Simulation summary

Li1 Ni2 P2 in #139, biaxially strained by +4.5% in the (001) plane by HSE06 → volume 13.3 Å3/atom [measured: unstrained Li1 Ni2 P2 (I4/mmm): volume 13.04 Å³/atom (diffraction)]
ZrCuIn in P63mc by HSE06 → elastic constant C33 161.2 GPa, elastic constant C44 80.90 GPa, Poisson's ratio (Voigt–Reuss–Hill average) 0.242, vL (polycrystal) 4.997 km s⁻¹, speed of sound (shear waves, polycrystal) 2.916 km s⁻¹, Debye temperature from elastic constants 360.4 K
Ge3 P4 Si1 Tl4 in #8 by PBEsol → heat of formation 0.17 eV atom⁻¹
Al1 Au2 In1 Pt2 Ti2 in #115 by MACE-MPA-0 (machine-learned potential) → heat of formation -0.60 eV atom⁻¹
Ba3 O2 S4 Sr3 in #8 by Hartree-Fock → volume 28.9 Å3/atom
Al3 Co2 Ni1 in #123 by r²SCAN (remark: without LO-TO splitting) → top zone-centre optical mode 403 cm-1
Al1 Cl2 In1 O2 in #25 by r2SCAN+D3(BJ) (remark: doubtful: the cell and its end members may not have kept one structure) → excess enthalpy over a mechanical mixture of Pmmn InOCl and Pmmn AlOCl 92.29 meV per atom
F1 Mn1 Se1 in #156, under +1.5% shear between [11-20] and [1-100] by LDA → near-Fermi-level density of states (DOS, window half-width ≈ 0.2 eV) 0.437 states/eV per atom, average electron speed at the Fermi level 2.649 10⁵ m/s, spin polarization near the Fermi level 64.82 %, largest local spin magnetic moment μ_spin 3.823 Bohr magnetons, strain energy 0.288 meV per atom, stress in shear 0.376 GPa
Br3 Ca3 P1 in #221, under uniaxial strain of -1.5% in the [001] direction by r2SCAN+D3(BJ) → volume 27.9 Å3/atom
Al1 Cu2 Ga2 in #164 by PET-OMat-S (machine-learned potential) → bulk elastic modulus 81 GPa
PdRh2 in P-3m1 by SCAN → volume 13.9 Å3/atom
Ag1 Bi1 Cd1 in #186 by HSE06 → volume 25.7 Å3/atom
O3 Pb2 in #14 by LDA → theoretical min. direct gap 1.138 eV
Ag1 Ca1 In2 in #63 by HSE06 → theoretical energy gap 0.00 eV
Cl2 Cs2 F2 K1 Rb1 in #10 by optPBE-vdW → volume 32.9 Å3/atom
Hf2 Hg1 Pt2 Zn1 in #12 by HSE06 → lowest zone-center optical phonon frequency (negative if imaginary) 57.78 cm-1
Au2 Br3 I1 K6 in #5 by r²SCAN → theoretical min. direct gap 3.753 eV
Ba2 Pt1 Se1 in #123 by TM → heat of formation -1.24 eV atom⁻¹
Be2 S4 Se3 Zn5 in #160 by PBEsol (remark: without LO-TO splitting) → top zone-centre optical mode 595 cm-1
Be1 Te1 in #36 by r²SCAN → volume 22.7 Å3/atom
Cu3Te2 in R32, on the lattice of Pd3Te2 by r²SCAN → mean NN distance 2.699 Å, mean distance between the copper site and the 8 closest atoms 2.779 Å
ordered Cd0.25Hg0.75Te in #121 by PBEsol+D3(BJ) → volume 33.6 Å3/atom
Al1 As2 Sb1 in #8 by PBEsol+SOC → theoretical energy gap 0.00 eV
Br1 H1 I1 In1 in #160 by HSE06+D3(BJ) (remark: doubtful: it relaxed to a cell whose proportions differ from the given one's by over 8%) → volume 22.0 Å3/atom
Zr3S5Te in P3m1, at 6 GPa by HSE06+D3(BJ) → near-Fermi-level density of states (DOS, window half-width ≈ 0.2 eV) 0.167 states/eV per atom
Sr2ScNbO6 in C2/m by LDA (remark: doubtful: it includes the strain energy of another functional's geometry) → heat of formation -3.53 eV atom⁻¹
orthorhombic WP, biaxially strained by -2% in the (010) plane by r²SCAN → lattice parameter along the a axis 5.622 Å, cell length b 3.329 Å, c-axis lattice parameter 6.083 Å, density 12.53 g/cc, mean NN distance 2.437 Å, shortest P–neighbor distance in the first coordination shell 2.437 Å [measured: WP (MnP-type orthorhombic, Pnma): a = 5.722, b = 3.243, c = 6.211 Å (300 K, Pnma setting, powder X-ray diffraction, on the paper's own axes); unstrained WP (MnP type, Pnma): density 12.06 g/cm³ (direct density measurement)]
Hg1 Mg2 S8 Zn5 in #156 by evGW0@r2SCAN → theoretical energy gap 2.39 eV
AgHg2InS4 in I-42m, +1% uniaxial strain along [001] by LDA → volume 24.2 Å3/atom
Ag1 Cd1 Cu1 Ge1 S2 Se2 in #5 by AM05+U → volume 22.6 Å3/atom
C1 Rb1 in #189, in the unit cell of CsC by LDA → theoretical min. direct gap 3.078 eV
As2 Ba1 Cd1 Sr1 in #36, under biaxial strain of -3% in the (001) plane, other dimensions fixed by TASK → theoretical energy gap 1.69 eV